First-principles data

Q: What does r²SCAN give for Nb$_5$Al$_2$C$_3$ [R$\bar{3}$m]?
A: The cell volume per atom is 14 Å³/atom.

Q: What does PET-OMat-S (machine-learned potential) give for CuGaAsCl [I2$_1$2$_1$2$_1$]?
A: The cell volume per atom is 23 Å³/atom.

Q: What does EAM (force field) give for Fe$_2$PtPd [P4/mmm]?
A: The cell volume per atom is 13 Å³/atom.

Task: estimate the PBE result for TaGe [F-43m].
Answer: cell volume per atom 25 Å³/atom

Task: estimate the LDA result for Ag$_2$CaH$_2$Cl$_2$ [P4/mmm].
Answer: cell volume per atom 19 Å³/atom

Q: What does optB88-vdW give for L12 MnPt3 [Pm-3m]?
A: The cell volume per atom is 15 Å³/atom.
In experiments on it, the volume is 14.83 Å³/atom (diffraction).

Task: estimate the SevenNet-l3i5 (machine-learned potential) result for SrSnTi$_2$O$_6$ [P4/mmm].
Answer: cell volume per atom 12 Å³/atom

Q: What does PBE give for zinc-blende GaN [F-43m]?
A: The cell volume per atom is 12 Å³/atom.
As measured, GaN (P63mc) has a volume of 11.52 Å³/atom (diffraction).